Simulation summary

Formula, Space group, measured, Method, Result
Zr5CN4, "C2/m, no. 12", -, PET-OMAD-S (machine-learned potential), Hill shear modulus 138.8 GPa; polycrystalline Young's modulus (Hill) 347.5 GPa; ν_VRH 0.252; longitudinal sound velocity vl (polycrystalline) 7.587 km s⁻¹; transverse elastic wave velocity in the polycrystal 4.370 km s⁻¹; Debye temperature (elastic) 631.5 K
Y2Sc3N5, "I4/mmm, no. 139", -, DFT (PBEsol), Hill shear modulus 141.3 GPa; polycrystalline Young's modulus (Hill) 339.2 GPa; elastic stiffness constant C11 376.7 GPa; elastic stiffness constant C12 96.93 GPa; elastic stiffness constant C13 91.92 GPa; elastic stiffness constant C33 383.3 GPa
ordered CaSe0.5S0.5, "P4/mmm, no. 123", -, r2SCAN meta-GGA, Hill shear modulus 37.76 GPa; polycrystalline Young's modulus (Hill) 92.03 GPa; energy relative to the composition-weighted average of CaS and CaSe in their Fm-3m forms 16.11 meV/atom; ν_VRH 0.219; longitudinal sound velocity vl (polycrystalline) 5.716 km s⁻¹; transverse elastic wave velocity in the polycrystal 3.429 km s⁻¹
Ga6AsP2Sb3, "P31m, no. 157", -, PET-OMat-S (machine-learned potential), Hill shear modulus 31.36 GPa; polycrystalline Young's modulus (Hill) 78.70 GPa; maximum zone-centre phonon frequency ω_max of the modelled cell 323.2 cm-1; energy relative to the composition-weighted average of Ga2AsSb and Ga2PSb in their P3m1 forms -1.794 meV/atom; ν_VRH 0.255; empirically predicted hardness HV 4.735 GPa
SnSi2Ge3, "I-4m2, no. 119", -, PET-OMAD-S (machine-learned potential), Hill shear modulus 31.58 GPa; polycrystalline Young's modulus (Hill) 81.35 GPa; elastic stiffness constant C11 114.9 GPa; elastic stiffness constant C12 29.52 GPa; elastic stiffness constant C13 47.73 GPa; elastic stiffness constant C33 95.53 GPa
Y7ScIn4N12, "I4/mmm, no. 139", -, MACE-MPA-0+D3(BJ) (machine-learned potential), Hill shear modulus 106.0 GPa; polycrystalline Young's modulus (Hill) 259.9 GPa; maximum zone-centre phonon frequency ω_max of the modelled cell 534.6 cm-1; energy relative to the composition-weighted average of Sc2InN3 and Y2InN3 in their P4/mmm forms 13.72 meV/atom; ν_VRH 0.226; longitudinal sound velocity vl (polycrystalline) 6.769 km s⁻¹
Bi4Se4I3Br, "Pm, no. 6", -, PET-OMAD-S (machine-learned potential), Hill shear modulus 7.49 GPa; polycrystalline Young's modulus (Hill) 19.28 GPa; maximum zone-centre phonon frequency ω_max of the modelled cell 179.9 cm-1; ν_VRH 0.287; longitudinal sound velocity vl (polycrystalline) 1.881 km s⁻¹; transverse elastic wave velocity in the polycrystal 1.028 km s⁻¹
Y4BiSb3, Pm-3m, -, DFT (PBE), Hill shear modulus 34.96 GPa; polycrystalline Young's modulus (Hill) 87.53 GPa; maximum zone-centre phonon frequency ω_max of the modelled cell 158.6 cm-1; energy relative to the composition-weighted average of YBi and YSb in their Fm-3m forms 3.678 meV/atom; ν_VRH 0.252; longitudinal sound velocity vl (polycrystalline) 4.068 km s⁻¹
Fe2CoNi, Pmmm, -, EAM (force field), Hill shear modulus 46.16 GPa; polycrystalline Young's modulus (Hill) 124.8 GPa
YScAl4N6, "Pm, no. 6", -, PET-MAD-S 1.6 (machine-learned potential), Hill shear modulus 96.08 GPa; polycrystalline Young's modulus (Hill) 234.5 GPa; maximum zone-centre phonon frequency ω_max of the modelled cell 806.8 cm-1; energy relative to the composition-weighted average of YSc5N6 and YAl5N6 in their P2/m forms 78.76 meV/atom; ν_VRH 0.220; longitudinal sound velocity vl (polycrystalline) 7.897 km s⁻¹
Li2SnGeN2O2, "Pc, no. 7", -, MACE-MPA-0 (machine-learned potential), Hill shear modulus 44.94 GPa; polycrystalline Young's modulus (Hill) 111.6 GPa; maximum zone-centre phonon frequency ω_max of the modelled cell 706.7 cm-1; energy relative to the composition-weighted average of LiSnNO and LiGeNO in their Pca21 forms 2.389 meV/atom; ν_VRH 0.241; longitudinal sound velocity vl (polycrystalline) 5.472 km s⁻¹
ordered InSe0.5S0.5, "R3m, no. 160", -, BLYP+D3, Hill shear modulus 16.11 GPa; polycrystalline Young's modulus (Hill) 41.62 GPa; elastic stiffness constant C11 63.44 GPa; elastic stiffness constant C12 22.53 GPa; elastic stiffness constant C13 19.15 GPa; elastic stiffness constant C33 52.65 GPa
SnPbSi2Ge4, I-4, -, GFN1-xTB (tight binding), Hill shear modulus 29.69 GPa; polycrystalline Young's modulus (Hill) 77.93 GPa; maximum zone-centre phonon frequency ω_max of the modelled cell 335.4 cm-1; ν_VRH 0.312; longitudinal sound velocity vl (polycrystalline) 4.508 km s⁻¹; transverse elastic wave velocity in the polycrystal 2.355 km s⁻¹
Hf3As2S3, "P-62m, no. 189", -, MACE-MPA-0 (machine-learned potential), Hill shear modulus 32.75 GPa; polycrystalline Young's modulus (Hill) 87.36 GPa; elastic stiffness constant C11 185.4 GPa; elastic stiffness constant C12 82.34 GPa; elastic stiffness constant C13 37.44 GPa; elastic stiffness constant C33 129.8 GPa
Zr2Sn2S7Se, "P3m1, no. 156", -, PBE+D3(BJ), Hill shear modulus 22.90 GPa; polycrystalline Young's modulus (Hill) 57.18 GPa; elastic stiffness constant C11 128.0 GPa; elastic stiffness constant C12 30.43 GPa
Ag2CuSn, Pmn21, -, PET-OMat-S (machine-learned potential), Hill shear modulus 18.75 GPa; polycrystalline Young's modulus (Hill) 52.22 GPa
Zn6Te4SSe, "P-4m2, no. 115", -, Stillinger-Weber (force field), Hill shear modulus 28.20 GPa; polycrystalline Young's modulus (Hill) 74.76 GPa; elastic stiffness constant C11 120.8 GPa; elastic stiffness constant C12 46.86 GPa; elastic stiffness constant C13 54.85 GPa; elastic stiffness constant C33 91.76 GPa
In2Ga2Al2Sb5As, "Pm, no. 6", -, PET-OMat-S+D3(BJ) (machine-learned potential), Hill shear modulus 25.10 GPa; polycrystalline Young's modulus (Hill) 64.33 GPa; maximum zone-centre phonon frequency ω_max of the modelled cell 320.0 cm-1; energy relative to the composition-weighted average of InGaAlAs3 and InGaAlSb3 in their Pm forms 16.54 meV/atom; ν_VRH 0.282; empirically predicted hardness HV 3.789 GPa
Mg2ZnSi3N6, "P31m, no. 157", -, PET-OMAD-S (machine-learned potential), Hill shear modulus 88.53 GPa; polycrystalline Young's modulus (Hill) 225.1 GPa; maximum zone-centre phonon frequency ω_max of the modelled cell 1021 cm-1; energy relative to the composition-weighted average of ZnSiN2 and MgSiN2 in their P3m1 forms -8.318 meV/atom
CdI2-type anhydrous magnesium chloride, -, -, vdW-DF-cx, Hill shear modulus 13.20 GPa; polycrystalline Young's modulus (Hill) 32.40 GPa; elastic stiffness constant C11 66.17 GPa; elastic stiffness constant C12 14.88 GPa; elastic stiffness constant C13 6.05 GPa; elastic stiffness constant C33 21.09 GPa
palladium (Pd), -, "shear modulus 46.1 GPa (fcc), Young's modulus 117 GPa (99.5% purity), C11 224 GPa (fcc), C12 176 GPa (fcc, 298 K), C44 71.1 GPa (single crystal), Poisson's ratio 0.39 (polycrystal, 295 K)", PET-OMat-S (machine-learned potential), Hill shear modulus 36.21 GPa; polycrystalline Young's modulus (Hill) 101.0 GPa; elastic stiffness constant C11 178.4 GPa; elastic stiffness constant C12 149.6 GPa; elastic stiffness constant C44 65.80 GPa; ν_VRH 0.394
Ge7Si5, P3m1, -, DFT (PBEsol), Hill shear modulus 55.09 GPa; polycrystalline Young's modulus (Hill) 134.4 GPa; elastic stiffness constant C11 163.0 GPa; elastic stiffness constant C12 45.83 GPa; elastic stiffness constant C13 28.94 GPa
CaMg5Te6, "Cm, no. 8", -, PET-OMat-S+D3(BJ) (machine-learned potential), Hill shear modulus 6.41 GPa; polycrystalline Young's modulus (Hill) 18.14 GPa; ν_VRH 0.414
InSbSeTe2, "R3m, no. 160", -, PET-MAD-S 1.6+D3(BJ) (machine-learned potential), Hill shear modulus 6.21 GPa; polycrystalline Young's modulus (Hill) 17.47 GPa; elastic stiffness constant C11 59.70 GPa; elastic stiffness constant C12 38.25 GPa; elastic stiffness constant C13 17.06 GPa; elastic stiffness constant C33 35.41 GPa